Computed values

PBE gives ZrPH [P-6m2, hexagonal] a mass per unit volume of 5.27 g cm⁻³, an E_compound − E_competing phases of -107 meV per atom, an E_coh per atom of 5.04 eV per atom and a Fermi-level density of states of 0.01 per eV per atom.

r²SCAN, of the electrons alone, at long wavelengths gives CuBC4N4 [P-43m] an optical refractive index of 1.766 and a refractive index anisotropy (Δn) of 0.000.

r²SCAN+rVV10 predicts that YC (yttrium monocarbide) [C2/m, monoclinic] has a planar-surface α_s of 50 %, a negative of the ratio of the real to the imaginary part of the permittivity at 633 nm of 0.30, a power reflection coefficient at 633 nm of 46 %, a T_vis (daylight, 10 nm thick film) of 51 %, a reflectivity difference ΔR between polarisations at λ = 633 nm of 18 points and a mean interband contribution to Im ε between 800 and 2500 nm of 24.2.

r²SCAN gives WNiP2 [P63/mmc] a planar-surface α_s of 50 %, a negative of the ratio of the real to the imaginary part of the permittivity at 633 nm of 0.00 and a power reflection coefficient at 633 nm of 46 %.

r²SCAN predicts that Ti2TaC3 [P-3m1] has a calculated E_g of 0.0 eV.

r²SCAN gives Sc3BSb [Pm-3m, cubic] a mass per unit volume of 4.48 g cm⁻³, an E_compound − E_competing phases of 59 meV per atom, an E_coh per atom of 4.92 eV per atom and a Fermi-level density of states of 0.51 per eV per atom.

In the lab, HfCuNaSe3 (P21/m) shows a band gap of 1.3 eV (powder, diffuse reflectance). HSE06 gives HfCuNaSe3 [Cmcm, orthorhombic] a calculated E_g of 1.1 eV.

PBE gives Co2Ta2Si [Immm, orthorhombic] a calculated E_g of 0.0 eV.

PBEsol predicts that WP (tungsten monophosphide) [I4_1md, tetragonal] has a formation energy from the elements of -0.5 eV per atom.

phonons alone in r²SCAN, at 300 K gives ThRh2B2C [I4/mmm] a r2SCAN electron mean free path at room temperature of 15.1 nm.

PBEsol gives Ni2LiSi [Fm-3m, cubic] a phonon-limited electrical resistivity at room temperature in the lowest-resistivity direction of 6.03 μΩ-cm, a maximum-to-minimum directional resistivity ratio of 1.00, an electron-phonon resistivity at 77 K in the Ziman approximation of 0.78 μΩ-cm, a temperature coefficient of resistivity (TCR) due to electron-phonon scattering at room temperature of 0.38 % per K, a Drude transport lifetime τ_tr at room temperature of 16.7 fs and an unscreened plasma energy ħω_p calculated with the PBEsol functional of 6.96 eV.

r²SCAN+rVV10 gives WI4F2 [I4/m] a calculated E_g of 0.0 eV.